[r2SCANh] In2Na2S3Se (C2), in the unit cell of Ag2In2S3Se: calculated energy gap = 3.23 eV; vs observed: unstrained NaInS1.5Se0.5 (alloy, R-3m): band gap 2.89 eV (optical reflectance)